First-principles data

compound; space group; case; functional; result; experimental value
AgBaFTe; P4/nmm; on the lattice of EuAgTeF; DFT (PBEsol); bulk modulus 88 GPa; -
cubic Cu₃N; -; +1.6% biaxial strain in the (110) plane; LC-ωPBE; theoretical smallest valence-to-conduction band gap at the same k-point 5.636 eV; Cu3N (Pm-3m): smallest direct gap = 2.22 eV (film, deposited at N2 flow ratio 0.7, 5.0 Pa, Tauc plot)
orthorhombic GePd; -; -1.2% biaxial strain in the (001) plane; SevenNet-0 (machine-learned potential); V/N 16.5 A^3/atom; unstrained GePd (Pnma): volume = 15.75 Å³/atom (diffraction)
ZnGa2GeO6; P-3m1; -; SevenNet-l3i5+D3(BJ) (machine-learned potential); bulk modulus 89 GPa; -